{"compound": "monoclinic SnPbK2GeS4", "space_group": "No. 8", "method": "WC", "calculated direct band gap [eV]": 1.023}
{"compound": "tetragonal AlGaSc2N4", "space_group": "No. 82", "system": "ε_[110] = +3%, uniaxial", "method": "DFT-HSE06", "calculated direct band gap [eV]": 4.173}
{"compound": "Ag2ZnF4", "space_group": "I4/mmm", "method": "evGW0@r²SCAN", "calculated direct band gap [eV]": 4.711}
{"compound": "CO2", "space_group": "P42/mnm", "system": "at 4 GPa", "method": "r²SCAN+D3(BJ)", "calculated direct band gap [eV]": 8.042}
{"compound": "zircon scandium vanadate", "system": "+1.5% biaxial strain parallel to (110)", "method": "DFT-HSE06", "calculated direct band gap [eV]": 4.171, "elastic strain energy [meV/atom]": 3.460, "mean in-plane stress σ∥ (positive = tensile) [GPa]": 3.273, "lab value": "unstrained ScVO4 (I41/amd): optical gap = 3.49 eV (77 K, lowest band of the luminescence excitation spectrum)"}
{"compound": "monoclinic HgAu2GeTe2S2", "space_group": "No. 5", "method": "DFT-HSE06", "calculated direct band gap [eV]": 0.517}
{"compound": "trigonal ordered In0.5Ga0.5S", "space_group": "No. 156", "method": "TASK", "calculated direct band gap [eV]": 2.334}
{"compound": "monoclinic Ta2Mg2O7", "space_group": "No. 12", "system": "ε_[100] = -1.5%, uniaxial", "method": "mBJ", "calculated direct band gap [eV]": 5.299}
{"compound": "orthorhombic AuC6F5", "space_group": "No. 63", "method": "DD-r²SCANH", "calculated direct band gap [eV]": 5.016}
{"compound": "monoclinic ordered Ti0.5Zr0.5O2", "space_group": "No. 12", "method": "DFT-r2SCAN", "calculated direct band gap [eV]": 3.766, "lab value": "Ti0.5Zr0.5O2 (alloy, Pbcn): band gap = 3.65 eV (diffuse reflectance at room temperature)"}
{"compound": "rhombohedral ordered AlAs0.375Sb0.625", "space_group": "No. 160", "system": "at 2 gigapascals", "method": "DFT-HSE06", "calculated direct band gap [eV]": 1.230}
{"compound": "orthorhombic PdSiS", "space_group": "No. 29", "method": "DFT-r2SCAN", "calculated direct band gap [eV]": 1.026}
{"compound": "Sr2AlSbO6", "space_group": "Fm-3m", "method": "PBE0@PBE", "calculated direct band gap [eV]": 4.768}
{"compound": "LiF2H", "space_group": "R-3m", "method": "HSE06@PBE", "calculated direct band gap [eV]": 10.56}
{"compound": "K9NTe3", "space_group": "Pm-3m", "method": "PBE0-1/3", "calculated direct band gap [eV]": 1.917}
{"compound": "pyrochlore calcium pyrotantalate", "method": "DFT-HSE06", "calculated direct band gap [eV]": 3.768, "harmonic average of the effective mass of holes over crystal directions [m_0]": 1.657}
{"compound": "triclinic C10H14O4Pd", "space_group": "No. 2", "method": "r²SCAN+rVV10", "calculated direct band gap [eV]": 2.471}
{"compound": "HgZn3S3Se", "space_group": "P3m1", "method": "HSE06@PBE", "calculated direct band gap [eV]": 1.082}
{"compound": "orthorhombic indium(III) oxide", "space_group": "No. 36", "system": "-1.5% biaxial strain parallel to (001)", "method": "HSEsol", "calculated direct band gap [eV]": 2.694, "lab value": "unstrained In2O3 (cubic, Ia-3): band gap = 2.8 eV"}
{"compound": "monoclinic SnSi5", "space_group": "No. 13", "system": "lattice fixed to that of GeSi5", "method": "WC", "remark": "doubtful: the gap is so narrow that the bands may be crossed or inverted", "calculated direct band gap [eV]": 0.035}
{"compound": "tetragonal Ga2Sc3Y2N7", "space_group": "No. 107", "method": "DFT-HSE06", "calculated direct band gap [eV]": 1.055}
{"compound": "Sn2Ge6Se6TeS", "space_group": "Imm2", "method": "DFT-HSE06", "calculated direct band gap [eV]": 0.616}
{"compound": "tetragonal HgZn2S2Te", "space_group": "No. 119", "system": "at 6 gigapascals", "method": "GLLB-SC", "calculated direct band gap [eV]": 1.276}
{"compound": "rhombohedral Al2In3P3As2", "space_group": "No. 160", "method": "DFT-PBEsol", "calculated direct band gap [eV]": 0.626}
{"compound": "SnCd3STe3", "space_group": "P3m1", "system": "+0.8% biaxial strain in the (11-20) plane", "method": "DFT-HSE06", "calculated direct band gap [eV]": 1.738, "elastic strain energy [meV/atom]": 0.445, "mean in-plane stress σ∥ (positive = tensile) [GPa]": 0.368}
{"compound": "rhombohedral NiRaCl6", "space_group": "No. 166", "system": "lattice fixed to that of RaPdCl6", "method": "DFT (LDA)", "remark": "doubtful: the gap is so narrow that the bands may be crossed or inverted", "calculated direct band gap [eV]": 0.058}
{"compound": "rhombohedral VS2H", "space_group": "No. 160", "system": "ε_[1-100] = +3%, uniaxial", "method": "r²SCAN-L", "calculated direct band gap [eV]": 2.088}
{"compound": "rhombohedral MgGaInO4", "space_group": "No. 160", "method": "DFT-r2SCAN", "calculated direct band gap [eV]": 2.893}
{"compound": "rhombohedral PbRb2Se2O8", "space_group": "No. 166", "method": "revTPSS", "calculated direct band gap [eV]": 4.044}
{"compound": "rhombohedral HgMg5SSe5", "space_group": "No. 146", "method": "DFT-HSE06", "calculated direct band gap [eV]": 2.794}
{"compound": "tetragonal Mg4BeSe5", "space_group": "No. 82", "method": "DFT-PBEsol", "calculated direct band gap [eV]": 2.657}
{"compound": "tetragonal Sn4CdSe5", "space_group": "No. 87", "system": "-0.75% biaxial strain parallel to (001)", "method": "DFT-r2SCAN", "remark": "doubtful: the cells may differ in a second way, such as a distortion that only some of them made, so their differences needn't come from the stated change", "calculated direct band gap [eV]": 0.525}